Simulation summary

According to LDA, a 2D sheet of Sc2Ge2S5 [#164] (2-layer) has an E_vac − E_CBM of 5.4 eV.
According to PBE, the LaAgOS (1 0 0) surface [#129] (film 12.3 angstroms in thickness) has an E_vac − E_VBM of 4.0 eV.
At the rigid-ion Morse (force field) level, BaSrTi2O6 [#123] shows a cell volume per atom of 12 A^3/atom.
In the lab, PbBi2Te4 (R-3m) shows a = 4.436, c = 41.636 Å (X-ray diffraction). At the rVV10 level, rucklidgeite (PbBi2Te4) shows a length of lattice vector a of 4.535 Å and a cell parameter along the c axis of 42.54 Å.
Experiment gives BAs (zincblende, F-43m) a band gap of 1.82 eV. At the HSE06@PBE level, wurtzite BAs shows a calculated E_gap of 1.8 eV.
According to PBE, a 2D sheet of NbWSe4 [#8] (2-layer) has a DOS within ~0.2 eV of EF of 0.540 states/eV per atom.
When LiInF4 (Pbcn) is measured, the volume is 11.54 Å³/atom (diffraction). At the PBEsol level, LiInF4 [#60] shows a cell volume per atom of 12 A^3/atom.
At the r²SCAN level, Bi7Sb [#6] (intermediate pair) (remark: doubtful) shows a DOS within ~0.4 eV of EF of 0.129 states/eV per atom.
At the PW91 level, In substituting for Cd (site 2 of 2) in MgCd2Zn3O6 [P3m1] (1 in 6) (remark: doubtful: it includes the strain energy of another functional's geometry) shows a substitution energy E_sub of -0.7 eV.
According to PBE, WIrO4 [#14] has a cell volume per atom of 11 A^3/atom.
At the LDA level, a 2D sheet of SnHgSeTe [#160] (thickness 1 layer) (remark: doubtful) shows an E_vac − E_CBM of 4.6 eV.
According to SevenNet-0 (machine-learned potential), ordered Sn0.5Ge0.5 [#44] has a cell volume per atom of 30 A^3/atom.
According to PBEsol, a sheet of Nb4SeSTe6 has a DOS within ~0.4 eV of EF of 0.734 states/eV per atom and a mixing enthalpy ΔH_mix with respect to Nb2SeTe3 and Nb2STe3 in the same 2D structure of -0.124 meV per atom.
According to HSE06@PBE, a sheet of SnGeSeTe [P21/m] (4 layers) has an E_vac − E_VBM of 4.8 eV.
At the LDA level, the Zr2Ir (1 0 1) surface [#140] (film 10.6 angstroms in thickness) shows an E_vac − EF of 3.5 eV.
At the PBE level, the Ag2ZnSiSe4 (1 0 0) surface [#82] (film 12.0 angstroms in thickness) shows an E_vac − E_CBM of 4.5 eV.
At the PBE level, the TiHfCN (11-20) surface [#160] (film 4.7 angstroms in thickness) shows an average nearest-neighbor distance of 2.104 Å, a slab thickness between the outermost nuclei of 3.241 Å and a min. internuclear distance of 2.067 Å.
According to PBE, the cubic K2SiF6 (1 1 0) surface (film 5.8 angstroms in thickness) has a surface energy per unit area of 0.2 J/m2.
At the r²SCAN+D3(BJ)-ATM level, a sheet of CaBiS2F [P4/nmm] (2 layers) shows an E_vac − E_VBM of 5.0 eV.
At the PBE level, Sc3In3AlGaN8 [#8] shows a cell volume per atom of 12 A^3/atom.
According to optB86b-vdW, neutral Ag on the Zn site in PtAgCuZn [#25] (32-atom supercell) has a DOS within ~0.4 eV of EF of 0.318 states/eV per atom.
According to LDA (VWN), the Ti2NbN3 (0 0 1) surface [#139] (film 19.2 angstroms in thickness) (remark: doubtful: it includes the strain energy of another functional's geometry) has a surface energy per unit area of 1.9 J/m2.
According to PBE, the CdHg2S3 (11-20) surface [#156] (film 8.5 angstroms in thickness) has an E_vac − E_VBM of 5.7 eV.
Experimentally, SnO2 (P42/mnm) has an electron affinity of 4.9 eV. According to HSE06@PBE, the (1 1 0) face of cassiterite (SnO2) (film 13.5 angstroms in thickness) has an E_vac − E_CBM of 6.5 eV.
At the vdW-DF-cx level, Pd4Au3Ag2In3 [#44] (remark: doubtful: it includes the strain energy of another functional's geometry) shows an E_f of -0.3 eV per atom.
In experiments on bulk AgGaTe2 (chalcopyrite, I-42d), the band gap is 1.32 eV (298 K, direct). At the HSE06 level, the chalcopyrite AgGaTe2 (1 1 0) surface (film 11.1 angstroms in thickness) shows a calculated E_gap of 2.0 eV.
According to HSE06@PBE, the SnGe2SeTe2 (11-20) surface [#156] (film 8.5 angstroms in thickness) has a calculated smallest direct gap of 1.204 eV.
According to rSCAN, the SrAgSF (1 0 0) surface [#129] (film 8.1 angstroms in thickness) has a calculated E_gap of 1.2 eV.
According to r²SCAN, wurtz-stannite Cu2MnSiS4 has an E_f of -0.7 eV per atom.
According to GLLB-SC, a 2D sheet of ordered Hf0.5Zr0.5Se2 [#12] (thickness 1 layer) has a calculated E_gap of 1.1 eV.
According to PBE+D3(BJ), a neutral missing Te atom (site 3 of 4) in ScSb3Se2Te4 [#8] (30-atom supercell) has an average outward breathing displacement of the defect's nearest neighbours of -0.171 Å and a displacement d_max of the most displaced host atom of 0.386 Å.
At the PET-OMat-S (machine-learned potential) level, a Te dopant on an As site (site 2 of 3) in Ga5AlP3As3 [#6] (site fraction 1/6) shows a substitution energy E_sub of 0.6 eV.